InTlFr2Cl6 (Fm-3m)
functional: r2SCAN+SOC
cell volume per atom: 34.4 Å³ per atom

BaS2O6 (R3)
functional: LDA
cell volume per atom: 16.5 Å³ per atom

hcp elemental silver (P63/mmc)
functional: r²SCAN
cell volume per atom: 17.4 Å³ per atom
expt.: volume 17.81 Å³/atom (diffraction)

CuIrLaCa (Amm2)
functional: BLYP
cell volume per atom: 24.6 Å³ per atom

SrCaMgP2 (Cmc21)
functional: PET-OMat-S+D3(BJ) (machine-learned potential)
cell volume per atom: 23.9 Å³ per atom

NbZr5 (C2/m)
functional: HSE
cell volume per atom: 22.3 Å³ per atom

CuMgKSe2 (P2/c)
functional: PET-OMat-S (machine-learned potential)
cell volume per atom: 27.1 Å³ per atom

TlYSSe (P-6m2), -1.2% axial strain in the [0001] direction
functional: r²SCAN
cell volume per atom: 27.5 Å³ per atom